At the r2SCAN+D4 level, a neutral missing Mg atom (V<sub>Mg</sub>) in MgCd<sub>3</sub>Te<sub>4</sub> (space group I-42m) (40-site supercell) shows a calculated max. energy gap near E<sub>F</sub> of 1.611 eV and a calculated HOMO-LUMO energy gap ΔE<sub>HL</sub> of 0.000 eV.

At the r²SCAN level, an Y-for-Zr substitution (Y<sub>Zr</sub>) in PbZrO<sub>3</sub> (lead zirconium oxide) (space group Imma) (1 of 6 replaced) shows a calculated max. energy gap near E<sub>F</sub> of 2.420 eV and a calculated HOMO-LUMO energy gap ΔE<sub>HL</sub> of 0.000 eV.

In the lab, undoped MgSiP2 (chalcopyrite, I-42d) shows a band gap of 2.34 eV (UV-vis-NIR transmittance). At the HSE level, Ir substituting for Mg in chalcopyrite MgSiP2 (space group I-42d) (1 in 10) (remark: doubtful) shows a calculated max. energy gap near E<sub>F</sub> of 0.497 eV.

At the HSEsol level, SrSiO<sub>3</sub> (strontium metasilicate) (space group Pm-3m) shows a calculated max. energy gap near E<sub>F</sub> of 4.744 eV and a calculated HOMO-LUMO energy gap ΔE<sub>HL</sub> of 4.744 eV.